Computed values

r2SCAN meta-GGA gives wolframite-type MoNiO4 a calculated direct band gap of 1.83 eV. As measured, it has a band gap of 1.7 eV (polycrystal, 295 K, optical reflectance edge).